RuIrNi3Al5 (P-1), 33% unlike-species pairs, P-1 ordering
functional: hybrid DFT (HSE06)
remark: doubtful: it includes the strain energy of another functional's geometry
E − E(Cm ordering): 1.854 meV per atom

PbHgSSe (P3m1)
functional: MS-B86bl
formation enthalpy: -0.17 eV atom⁻¹

MgVN2 (P63/mmc)
functional: AM05
total magnetic moment per atom: 0.14 Bohr magnetons per atom

In4Te2SeS (R3m)
functional: PET-OMat-S+D3(BJ) (machine-learned potential)
bulk elastic modulus: 27 GPa

Ti2Co3Rh3 (R-3m)
functional: DFT (r2SCAN)
formation enthalpy: -0.34 eV atom⁻¹

Mg4Se3S (P-43m)
functional: SevenNet-0 (machine-learned potential)
arithmetic mean of the Voigt and Reuss shear moduli: 17.87 GPa
E_VRH: 47.71 GPa
C11: 62.08 GPa
C12: 41.15 GPa
C44: 25.57 GPa
polycrystalline Poisson's ratio ν (Hill average): 0.335

TiAu4 (Pnma)
functional: DFT (r2SCAN)
computed Eg: 0.00 eV

BaMn2Ge2 (I4/mmm), spins ferromagnetic
functional: vdW-DF2
computed Eg: 0.00 eV

ZrTi2N3 (I4/mmm), -2.25% uniaxial strain along [110]
functional: TPSS
computed Eg: 0.00 eV

Ba4Au2AsP (P2/m)
functional: PET-OMat-S+D3(BJ) (machine-learned potential)
bulk elastic modulus: 29 GPa

Mn3Pt (P-4m2), +1.5% biaxial strain in the (100) plane
functional: DFT-PBEsol
average DOS within approximately ±0.4 eV of the Fermi level: 1.050 states/eV per atom
largest atomic spin magnetic moment: 2.752 Bohr magnetons
total energy per atom referenced to zero strain: 2.219 meV per atom
average of the two in-plane principal stresses (tension taken as positive): 2.135 GPa
experiment: unstrained Mn3Pt (phase not stated): ordered moment 3 μB (for Mn, triangular structure, neutron diffraction)

CrAg2 (Cmcm)
functional: DFT (r2SCAN)
remark: not the ground state
computed Eg: 0.00 eV

Fe6AlGe (P4/mmm)
functional: DFT (LDA)
average DOS within approximately ±0.2 eV of the Fermi level: 0.683 states/eV per atom
spin polarisation in the vicinity of the Fermi level: -55.63 %
largest atomic spin magnetic moment: 2.246 Bohr magnetons

VTi2Si2C5 (P3m1)
functional: DFT (r2SCAN)
total magnetic moment per atom: 0.09 Bohr magnetons per atom

CoPdHf3Si4 (Cm)
functional: hybrid DFT (HSE06)
computed Eg: 0.00 eV

K4BeAsP (R3m)
functional: rSCAN
remark: doubtful
hole conductivity effective mass (directional harmonic mean): 2.759 m₀

HfZr2PtAu2Al3 (Amm2), -4.5% biaxial strain parallel to (001)
functional: DFT (LDA)
average DOS within approximately ±0.2 eV of the Fermi level: 0.374 states/eV per atom

Zr2AlC MAX phase (P63/mmc)
functional: SevenNet-0 (machine-learned potential)
volume per atom: 17.6 Å3/atom

LiMgAsO4 (I-4)
functional: DFT (r2SCAN)
remark: doubtful
hole conductivity effective mass (directional harmonic mean): 4.315 m₀

CoNi3 (P-6m2)
functional: r²SCAN+rVV10
total magnetic moment per atom: 1.03 Bohr magnetons per atom
experiment: CoNi3 (alloy, Fm-3m): saturation moment per atom 0.9625 μB (magnetic induction)

CsTlCu2Cl4 (I222)
functional: DD-RSH-CAM
computed smallest direct gap: 6.083 eV

Ta2NbIr3Al3 (Amm2)
functional: DFT (LDA)
average DOS within approximately ±0.2 eV of the Fermi level: 0.421 states/eV per atom

PuB12 (Fm-3m), +1% axial strain in the [001] direction
functional: DFT-PBEsol
volume per atom: 7.9 Å3/atom

Sc4AsTe2Se (I4/mmm)
functional: SOGGA
volume per atom: 22.1 Å3/atom